compound & symmetry & expt. & functional & remark & result \\
\hline
C12H11NO3 & P-1 & - & r2SCAN+rVV10 & - & a-axis electron effective mass 1.9 m₀ \\
RbH₃FPO₄ & Pna2₁ & - & r2SCAN shifted to the HSE06 gap & - & n(0) 1.47; ion-clamped dielectric constant 2.17; RI at 589 nm 1.48; double refraction at long wavelengths 0.015; birefringence Δn at 589 nm 0.016; Abbe number 93 \\
cubic Laves phase LuAl2 & Fd-3m & - & r2SCAN meta-GGA & - & D(E_F) 0.56 per eV per atom \\
Mg4Zn2Al & R-3m & - & r2SCAN meta-GGA & elastically unstable & D_calc 3.11 g/cc \\
Al₂Mg₂Sr & I4/mmm & - & r2SCAN meta-GGA & - & wavelength of the reflectance dip 490 nm; dip reflectance 45 % \\
Cu₄La₃ & Cmcm & - & r2SCAN meta-GGA & - & d_NN(Cu–Cu) 2.49 Å; La–Cu nearest-neighbor distance 3.02 Å \\
ZnAg₂ & I4/mmm & - & r2SCAN meta-GGA & - & imaginary part of the interband dielectric function at 3 eV 5.3; imaginary part of the interband dielectric function at 5 eV 3.6 \\
SrCu₄TiO₁₇P₄ & P42₁2 & volume 11.76 Å³/atom (296 K, diffraction) & r2SCAN+U & - & atomic volume 11.8 Å3/atom \\
Au₃PtY₂ & Pmm2 & - & r2SCAN meta-GGA & - & wavelength of the reflectance dip 520 nm; dip reflectance 35 % \\
NaGdS₂O₈ & P2₁/m & - & r2SCAN meta-GGA & - & depth of the other spin channel's band edge below the valence band maximum 0.01 eV; opposite-spin conduction band edge above the CBM 1.52 eV \\
Sn2Se3 & R-3m & - & r2SCAN+rVV10 & - & compression modulus 36 GPa \\
ZnCsO & Immm & - & r2SCAN+rVV10 & - & mean atoms-in-molecules (AIM) charge on Cs 0.80 e; mean atoms-in-molecules (AIM) charge on Zn 0.53 e; mean atoms-in-molecules (AIM) charge on O -1.33 e \\